Computed values

[HSE06@PBE] AlBN2 in P3m1, No. 156, +4.5% isotropic strain within the (0001) plane: calculated bandgap energy = 5.64 eV
[PBEsol] Al2TeSe, two-dimensional crystal: calculated bandgap energy = 1.62 eV
[RPBE] La2Ru6InSi3 in Pmm2, -1.5% uniaxial strain along [001]: calculated bandgap energy = 0.00 eV
[HSE06@PBE] ZrSSe in R3m, on the lattice of SnSSe: calculated bandgap energy = 1.17 eV; vs experimental value: unstrained ZrSSe (alloy, P-3m1): band gap 1.32 eV (optical absorption)